Crystal  Symmetry  System  Method  Remark  Result  experiment
WMo3S2Se6  P3m1  -  PBE+rVV10L  -  calculated min. direct gap 0.686 eV  -
CuSe  P42/mmc  -  r²SCAN  -  atomic volume 20.9 Å³/atom  CuSe (P63/mmc): volume = 19.31 Å³/atom (diffraction)
In3GaSe4  P3m1  [1-100] axis strained by +2%, remaining dimensions unchanged  PBE0@PBE  -  calculated min. direct gap 1.421 eV  -
AlBN2  P-4m2  ε_biax = +1% in the (110) plane  HSE  -  calculated min. direct gap 4.395 eV  -
Mn2SnS4  Cmmm  ε_biax = +2.4% in the (001) plane  GGA-PBE  -  net magnetic moment μ 0.00 μ_B/atom  -
ScInAlN3  P3m1  +1.8% shear deformation between [1-100] and [0001]  GGA-PBE  -  hole effective mass (harmonic mean over directions) 0.606 m0; strain energy E_s 1.226 meV atom⁻¹; τ_shear 1.985 GPa  -
BiSb3S3Te3  -  free-standing 2D crystal, isotropic in-plane strain of +3%  GGA-PBE  doubtful  E_vac − E_VBM 5.13 eV  -
BaSrHfTiO6  Cm  uniaxial strain ∥ [001]: +1%  r²SCAN  -  average electron effective mass 0.72 m0  -
ZnSnO2  P4mm  -  PBE+D3(BJ)  -  heat of formation -1.15 eV atom⁻¹  -
HgBa2CdO4  P4/mmm  -  GGA-PBEsol  -  heat of formation -1.65 eV atom⁻¹  -
rock-salt CaO  Fm-3m  -  HSE  -  calculated band gap E_g 5.33 eV  band gap = 7.09 eV (rock-salt)
Li2Zn  R3m  -  PW91  -  heat of formation -0.07 eV atom⁻¹  -
antiperovskite Ca3PbO  -  -  r²SCAN  -  cell parameter a 4.846 Å; theoretical density 5.011 g cm⁻³; ⟨d_NN⟩ 2.624 Å; d_min(O–first shell) 2.423 Å; longest O bond length in the first coordination shell 2.423 Å  a = 4.847 Å (diffraction)
WS2  P63/mmc  -1.2% biaxial strain in the (0001) plane  LDA  without LO-TO splitting  maximum zone-center phonon frequency (no LO-TO splitting) 449 cm-1  WS2 (P63/mmc): highest zone-centre phonon = 438 cm⁻¹ (at 300 K, by infrared reflectance, on a pressed pellet)
FePt2Ni  P4/mmm  +1.5% shear strain between [100] and [001]  revPBE  -  net magnetic moment μ 1.20 μ_B/atom  -
SrNi3Mn4O12  Im-3  -  r²SCAN  -  maximum local spin moment 3.050 Bohr magnetons  -
MnFe2Co2Ni7  P-4m2  -  MEAM (force field)  -  C44 103.8 GPa; polycrystalline Poisson's ratio ν (Hill average) 0.303; polycrystalline P-wave velocity 5.945 km/s; polycrystalline transverse sound velocity 3.162 km/s; Debye temperature from elastic wave velocities 469.3 K  -
NbTaSi4  Amm2  -  SevenNet-l3i5 (machine-learned potential)  -  heat of formation -0.45 eV atom⁻¹  -
Cd4SSeTe2  Pm  -  Stillinger-Weber (force field)  -  lowest Γ-point phonon frequency excluding acoustic modes (imaginary reported as negative) 58.25 cm-1  -
ScBa2TaO6  P4/mmm  P4/mmm configuration, 67% heteroatomic pairs  SevenNet-0 (machine-learned potential)  -  heat of formation -3.22 eV atom⁻¹  -
silver(I,III) oxide  P42/mmc  ε_biax = +1.5% in the (001) plane  GGA-PBEsol  -  calculated band gap E_g 0.00 eV  unstrained AgO (P21/c): band gap = 1.1 eV (upper end of a quoted experimental range)
MgZnO2  Pmc21  +3% uniaxial strain along [100]  HSE  -  calculated band gap E_g 3.79 eV  MgZnO2 (alloy, P63mc): band gap = 4.5 eV (film)
MnPt3O8  C2/m  +0.75% biaxial strain in the (001) plane  GGA-PBE  -  maximum local spin moment 2.715 Bohr magnetons; strain energy E_s 1.001 meV atom⁻¹; avg. in-plane stress (+ = tension) 1.933 GPa  -
B2NP  P-6m2  -  rev-vdW-DF2  -  cell parameter a 2.921 Å; c lattice constant 6.594 Å; theoretical density 2.269 g cm⁻³; ⟨d_NN⟩ 1.687 Å  -